Within DFT-r2SCAN, La₃ScO₆(010) (Amm2) (thickness t = 4.7 Å) (remark: doubtful: the cell's symmetry or starting geometry may have kept it from a lower structure) is found to have a γ_surf of 2.0 J/m2.
Sb_{Se} in ordered Sc₂Se₀.₅Te₂.₅ (C2/m) (1 of 4 replaced) was studied in DFT-r2SCAN, where its electronic density of states near the Fermi level (within about 0.4 eV) equals 0.216 states/eV per atom.
SrS₂(010) (C2/c) (thickness t = 11.2 Å) was studied in DFT-HSE06, where its calculated minimum direct energy gap equals 2.395 eV.
Neutral Sb_{Au} (next to 5 In and 3 Sb) in Au₄In₃Sn₃Sb₂ (Cm) (36-atom supercell, referenced to the pure elements) was studied in r2SCAN+SOC (remark: doubtful: it includes the strain energy of another functional's geometry), where its defect formation energy equals 1.4 eV.
Within HSEsol+SOC, CdF₂(110) (P4₂/mnm) (thickness t = 7.2 Å) is found to have a calculated minimum direct energy gap of 4.663 eV. Experiment gives bulk CdF2 (Fm-3m) a smallest direct gap of 8.7 eV.
Cd_{Ag} in KAgSe (P4/nmm) (1 of 8 replaced) was studied in r2SCAN+SOC, where its substitutional energy equals 0.4 eV.
Within DFT-HSE06, a slab cut parallel to the (010) plane of Ba₂YS₃ (thickness ≈ 13 Å, indices referred to the ordered cell) is found to have a work function Φ of 2.3 eV.
The (101) surface of Mg4GaSn (P4/mmm) (3.8 Å film) was studied in DFT-PBEsol, where its γ_surf equals 0.6 J/m2.
Within PET-OMat-S (machine-learned potential), MnPt₂Al(110) (P4/mmm) (thickness t = 16.1 Å) (remark: not the ground state) is found to have a γ_surf of 1.5 J/m2.
Within DFT-r2SCAN, Ru_{Fe} in Fe₂PtNiN (P4/mmm) (1 of 12 replaced) is found to have an a of 3.872 angstrom, a unit cell dimension c of 3.796 angstrom, an average distance from the dopant site to its 2 nearest neighbors of 1.990 angstrom and a ΔV_atom/V_atom of 1.109 %.
Within TASK, neutral v_{W} in ZrV₄W (F4̄3m) (calculated in a cell of 24 atoms) is found to have an electronic density of states near the Fermi level (within about 0.4 eV) of 1.079 states/eV per atom.
Within r2SCAN-L, neutral Ni_{Zr} (6-fold site) in Zr₁₀NiSnSb₄ (C2) (calculated in a cell of 32 atoms) is found to have an electronic density of states near the Fermi level (within about 0.4 eV) of 0.930 states/eV per atom.
Within DFT-HSE06, the (100) surface of Pd4Au3Sn (I4/mmm) (8.4 Å film) is found to have a work function Φ of 4.9 eV.
Within LDA (VWN), a 2D sheet of 2H-MoSSe (2L) is found to have a calculated band gap of 0.8 eV. Experimentally, MoSSe (Janus 1H monolayer, P3m1) has an optical gap of 1.75 eV (monolayer, 77 K, photoluminescence).
Within DFT-HSE06, Sb_{As} (site 1 of 2) in Y₈SiAs₄S₃ (R3̄m) (1 of 8 replaced) is found to have an electronic density of states near the Fermi level (within about 0.4 eV) of 0.202 states/eV per atom.
Pb_{Co} in Co₂FeAl (Fm3̄m) (1 of 16 replaced) was studied in DFT-PBEsol (remark: doubtful), where its total magnetic moment per cell equals 39.83 μB.
YZr₂N₃(001) (I4/mmm) (thickness t = 20.9 Å) was studied in optB86b-vdW (remark: doubtful: it includes the strain energy of another functional's geometry), where its γ_surf equals 1.9 J/m2.
Y2Fe2CSi2 (C2/m) was studied in DFT-r2SCAN, where its ΔH_f equals -0.6 eV/atom.
ScPd₅Ag₂(100) (I4/mmm) (thickness t = 8.0 Å) was studied in DFT-r2SCAN, where its average distance from each atom to its closest neighbor equals 2.735 angstrom, its slab thickness d between the centres of the outermost atoms equals 6.156 angstrom and its min. internuclear distance equals 2.678 angstrom.
Neutral Al_{Rh} in LaRhPd₂Al₄ (R3̄m) (32-atom supercell, referenced to the pure elements) was studied in DFT-r2SCAN, where its defect formation energy equals 2.3 eV.
Within r2SCAN+D3(BJ), neutral V_{O} (site 1 of 5) in Y₆TaNbO₁₄ (C2/m) (calculated in a cell of 44 atoms) is found to have a calculated widest gap in the density of states around E_F of 2.295 eV and a calculated electronic gap between occupied and empty levels of 1.197 eV.
Ni substituting for Cu in Ti5Cu (Cmmm) (1 in 6) was studied in DFT-r2SCAN, where its substitutional energy equals -0.3 eV.
Substitutional vanadium on the Ti site in Mg₂ZrTiO₆ (P4mm) (1 of 4 replaced) was studied in SCAN+rVV10 (remark: doubtful: it includes the strain energy of another functional's geometry), where its substitutional energy equals 2.1 eV.
Within DFT-r2SCAN, neutral Cu_{Ag} in Sc₄Pt₂AgCu (R3̄m) (calculated in a cell of 32 atoms) is found to have an average outward displacement of the defect's nearest neighbors of -0.029 angstrom and a largest atomic shift in the host crystal of 0.055 angstrom.